First-principles data

GGA-PBEsol predicts that Pt2CuAl in P4/mmm (+2.4% uniaxial strain along [001]) has an average Poisson strain of -0.863 %.
GGA-PBEsol gives barium hafnium telluride (Ba₂HfTe₄) in I4/mmm a mean atomic volume of 37.1 Å³/atom.
GGA-PBEsol predicts that the Co-Cu-Al compound CoCuAl₅ in Cm has a mean distance between the copper site and the 12 closest atoms of 2.724 Å.
GGA-PBEsol gives yttrium scandium indium nitride (YSc₂InN₄) in Pmm2 a hole conductivity effective mass (directional harmonic mean) of 0.411 m_e.
r2SCAN meta-GGA predicts that rock-salt GeS has a mean atomic volume of 19.5 Å³/atom. Experiment gives GeS (Pnma) a volume of 20.48 Å³/atom (diffraction).
MACE-MPA-0 (machine-learned potential) gives sodium lead tin oxide (Na₂PbSnO₄) in P-6m2 a mean atomic volume of 16.2 Å³/atom.
revTPSS predicts that cadmium tin oxide (CdSn₂O₅) in Cmcm (remark: doubtful) has a hole conductivity effective mass (directional harmonic mean) of 1.270 m_e.
GGA-PBE predicts that ordered Al₀.₅Ga₀.₅P in P-4m2 (uniaxial [110] strain of -0.75%) has an a-axis lattice constant of 3.888 Å, a length of lattice vector c of 5.513 Å, a ρ_calc of 3.161 g/cm^3, an average distance from each atom to its closest neighbor of 2.381 Å, a shortest bond length from Al to its first coordination sphere of 2.380 Å and a longest Al–neighbour distance in the first coordination sphere of 2.380 Å.